Calculated properties

formula & space group & method & remark & result & experiment \\
\hline
Cs2Sb & Pnma, orthorhombic & revPBE & it relaxed far from the starting structure & lattice parameter a 17.052 Å; unit-cell edge length b 6.693 Å; c 11.513 Å & a = 15.985, b = 6.319, c = 10.995 Å (diffraction, on the paper's own axes) \\
Cs2AgBiCl6 double perovskite & Fm-3m & r2SCAN+D4 & - & lattice parameter a 10.770 Å & a = 10.751 Å (single crystal, 293 K, single-crystal X-ray diffraction) \\
double perovskite Sr2YTaO6 & - & B3LYP & - & lattice parameter a 5.842 Å; unit-cell edge length b 5.930 Å; c 10.140 Å; lattice angle β 125.01 ° & - \\
tetragonal TlInTe2 & - & DFT (r2SCAN) & - & lattice parameter a 8.659 Å; c 7.277 Å & a = 8.494 Å \\
YbPO4 & I41/amd & DFT (LDA) & - & lattice parameter a 6.744 Å; c 5.931 Å & a = 6.808, c = 5.964 Å (xenotime, single crystal, single-crystal X-ray diffraction) \\
BaHgS2 & Pmc2_1, orthorhombic & vdW-DF2 & - & lattice parameter a 4.353 Å; unit-cell edge length b 14.956 Å; c 7.604 Å & a = 4.217, b = 14.409, c = 7.335 Å (296 K, diffraction, on the paper's own axes) \\
YbCd6 & I23, cubic & revPBE & - & lattice parameter a 16.026 Å & a = 15.638 Å (diffraction) \\
monoclinic WO2 & P2_1/c, monoclinic & revTPSS & - & lattice parameter a 5.586 Å; unit-cell edge length b 4.926 Å; c 5.682 Å; lattice angle β 121.07 ° & a = 5.557, b = 4.899 Å (single crystal, 104 K, synchrotron single-crystal X-ray diffraction, on the paper's own axes) \\
olivine-type BeAl2O4 & - & MS2 & - & lattice parameter a 9.395 Å; unit-cell edge length b 5.468 Å; c 4.418 Å & a = 9.396, b = 5.471, c = 4.424 Å (298 K, diffraction, on the paper's own axes) \\
B2 ScCu & Pm-3m, cubic & BEEF-vdW & - & lattice parameter a 3.271 Å & a = 3.257 Å (experimental lattice constant quoted from earlier work) \\
Cs2CuNbSe4 & Fddd, orthorhombic & DFT-PBEsol & - & lattice parameter a 5.719 Å; unit-cell edge length b 14.459 Å; c 25.162 Å & a = 5.804, b = 14.486, c = 25.418 Å (293 K, diffraction, on the paper's own axes) \\
CuAs2O4 & P42/mbc & revPBE+D3 & - & lattice parameter a 8.630 Å; c 5.607 Å & a = 8.59, c = 5.56 Å (diffraction) \\
K2EuGeSe5 & P2_1/c, monoclinic & optB86b-vdW & - & lattice parameter a 11.813 Å; unit-cell edge length b 9.904 Å; c 8.763 Å; lattice angle β 89.74 ° & - \\
BaGa2Si2O8 & C2/c, monoclinic & HSEsol & - & lattice parameter a 13.415 Å; unit-cell edge length b 13.181 Å; c 8.687 Å; lattice angle β 100.79 ° & - \\
Fe3P & I-4 & DFT (r2SCAN) & - & lattice parameter a 9.115 Å; c 4.377 Å & a = 9.11, c = 4.463 Å (tetragonal schreibersite-type, single crystal, 300 K, X-ray diffraction) \\
calomel (HgCl) & - & SCAN & - & lattice parameter a 4.542 Å; c 10.899 Å & a = 4.478, c = 10.91 Å (calomel, 299 K, X-ray diffraction) \\
Pt2Si & I4/mmm & r2SCAN+D3 & - & lattice parameter a 3.931 Å; c 5.914 Å & a = 3.93, c = 5.92 Å (ZrH2 type) \\
ICl & P2_1/c, monoclinic & hybrid DFT (HSE06) & it relaxed far from the starting structure & lattice parameter a 13.195 Å; unit-cell edge length b 4.998 Å; c 11.829 Å; lattice angle β 112.72 ° & - \\
FeOCl & Pmmn & DFT (r2SCAN) & - & lattice parameter a 3.325 Å; unit-cell edge length b 3.742 Å; c 8.178 Å & a = 3.302, b = 3.78, c = 7.917 Å (diffraction, on the paper's own axes) \\
BaMn2As2 & I4/mmm, tetragonal & BEEF-vdW & - & lattice parameter a 4.158 Å; c 13.498 Å & a = 4.169, c = 13.473 Å (tetragonal ThCr2Si2-type, single crystal, 293 K, single-crystal x-ray diffraction) \\
EuB6 & Pm-3m, cubic & rVV10 & - & lattice parameter a 4.152 Å & a = 4.19 Å (CaB6 type, neutron powder diffraction) \\
LiMnPO4 & Pnma & PBE+D3 & D3 may have made this false & lattice parameter a 10.393 Å; unit-cell edge length b 6.082 Å; c 4.726 Å & a = 10.419, b = 6.088, c = 4.73 Å (150 K, four-circle X-ray diffraction, on the paper's own axes) \\
Heusler Pd2ZrSn & - & B3LYP & - & lattice parameter a 6.679 Å & a = 6.561 Å (cubic MnCu2Al-type full Heusler, 300 K, powder XRD) \\
B2 CsBr & - & PBE0 & - & lattice parameter a 4.351 Å & a = 4.29 Å (cubic CsCl type, quoted experimental value) \\